InAl5AsSb5 (P3m1) by B1WC -> volume 28.6 Å³ per atom
rock-salt PbSe (Fm-3m), -2.4% uniaxial strain along [111] by LDA -> volume 27.3 Å³ per atom [lab value: unstrained PbSe (Fm-3m): volume 28.67 Å³/atom (298 K, diffraction)]